Calculated properties

| formula | space group | system | functional | remark | result | expt. |
|---|---|---|---|---|---|---|
| cubic IrRhZnGa | F-43m | - | HSE06 hybrid DFT | - | DOS near EF (about ±0.2 eV) 0.192 states/eV per atom; average vF 11.68 10⁵ m/s | - |
| InCl2Br | C2/m | +3% shear strain between [010] and [001] | HSE06+D3 | - | lowest Γ-point phonon frequency excluding acoustic modes (imaginary reported as negative) 54.84 cm⁻¹ | - |
| B2 CoAl | Pm-3m | +3% biaxial strain in the (111) plane | HSE03 | - | lowest Γ-point phonon frequency excluding acoustic modes (imaginary reported as negative) 289.8 cm⁻¹ | - |
| A15 Zr3Sn | Pm-3n | - | GGA-PBEsol | - | V/N 22 A^3/atom | volume = 22.31 Å³/atom (diffraction) |
| BiLuO3 | R3c | - | r2SCAN meta-GGA | - | density 9.408 g/cm³; mean distance to the closest neighbouring atom 2.180 angstrom; lattice constant a 5.955 angstrom; c lattice constant 14.89 angstrom; ⟨dNN⟩ (Lu site, 6-fold coordination) 2.231 angstrom | - |
| trigonal NbMo2Se2Te4 | P3m1 | - | r2SCAN+rVV10 | - | lattice constant a 3.513 angstrom; c lattice constant 21.20 angstrom; density 6.986 g/cm³; mean distance to the closest neighbouring atom 2.681 angstrom; distance from molybdenum to the closest atom in its first coordination shell 2.714 angstrom; largest Mo–ligand distance in the first coordination shell 2.718 angstrom | - |
| rhombohedral Li4AgI5 | R3m | - | PET-OMat-S (machine-learned potential) | - | GH 4.61 GPa; aggregate Young's modulus Y (VRH) 12.64 GPa; elastic stiffness coefficient c11 23.92 GPa; elastic stiffness coefficient c12 13.35 GPa; elastic stiffness coefficient c13 11.73 GPa; elastic stiffness coefficient c33 25.01 GPa | - |
| orthorhombic Al3PSb2 | Imm2 | - | r2SCAN meta-GGA | - | density 3.763 g/cm³; mean distance to the closest neighbouring atom 2.480 angstrom; lattice constant a 4.203 angstrom; unit-cell edge length b 12.60 angstrom; c lattice constant 5.924 angstrom; ⟨dNN⟩ (Al site, 4-fold coordination) 2.575 angstrom | - |
| tetragonal ZrAl2Si | I4/mmm | - | GGA-PBEsol | without LO-TO splitting | highest-frequency Γ mode without LO–TO splitting 337 cm⁻¹ | - |
| ZrMoCN | P31m | - | r2SCAN meta-GGA | - | density 7.285 g/cm³; mean distance to the closest neighbouring atom 2.092 angstrom; lattice constant a 5.323 angstrom; c lattice constant 5.941 angstrom; d_avg (Zr site to first-shell neighbours) 2.273 angstrom | - |
| Rh3PdGa2 | P2/m | - | r2SCAN meta-GGA | - | ⟨dNN⟩ (Pd site, 12-fold coordination) 2.732 angstrom | - |
| hexagonal Mg3ZnGa2Al3 | P-62m | - | SevenNet-0 (machine-learned potential) | - | GH 12.88 GPa; aggregate Young's modulus Y (VRH) 36.05 GPa; elastic stiffness coefficient c11 81.58 GPa; elastic stiffness coefficient c12 50.79 GPa; elastic stiffness coefficient c13 49.40 GPa; elastic stiffness coefficient c33 74.44 GPa | - |
| cubic AgGa7 | Fm-3m | - | HSE06 hybrid DFT | without LO-TO splitting | highest-frequency Γ mode without LO–TO splitting 161 cm⁻¹ | - |
| tetragonal Au2In | I4/mmm | - | DFT-LDA | - | V/N 18 A^3/atom | - |
| baddeleyite (zirconium dioxide) | - | at p = 15 GPa | WC | - | calculated VBM–CBM gap 4.1 eV | ZrO2 (P21/c) at ambient pressure: band gap = 5.5 eV |
| TaRh2Al | P4/mmm | - | HSEsol | - | DOS near EF (about ±0.4 eV) 0.407 states/eV per atom | - |
| trigonal GaAl2P3 | P3m1 | at p = 4 GPa | r2SCAN meta-GGA | - | V/N 20 A^3/atom | - |
| Ba3Au2Cd2As4 | P-3m1 | - | r2SCAN meta-GGA | - | lowest Γ-point phonon frequency excluding acoustic modes (imaginary reported as negative) 32.91 cm⁻¹ | - |
| tetragonal Sr2Ni3P4 | P-4m2 | - | OFR2 | - | calculated VBM–CBM gap 0.0 eV | - |
| trigonal In2GaPSb2 | P3m1 | - | MACE-MPA-0 (machine-learned potential) | - | elastic stiffness coefficient c44 18.13 GPa; VRH Poisson's ratio 0.310; empirically estimated Vickers hardness 3.253 GPa; isotropic aggregate VP 3.884 km/s; transverse elastic wave velocity in the polycrystal 2.039 km/s; elastic Debye temperature θD 216.9 K | - |
| Hf3CN2 | Immm | - | SCAN | - | DOS near EF (about ±0.2 eV) 0.245 states/eV per atom | - |
| orthorhombic Ti3Ga5 | Pmmm | - | AM05 | - | DOS near EF (about ±0.2 eV) 0.526 states/eV per atom | - |
| Ag2InGaSeTe3 | P1 | - | r2SCAN meta-GGA | without LO-TO splitting | highest-frequency Γ mode without LO–TO splitting 218 cm⁻¹ | - |
| hexagonal CuZnAs | P63mc | - | r2SCAN meta-GGA | without LO-TO splitting | highest-frequency Γ mode without LO–TO splitting 234 cm⁻¹ | - |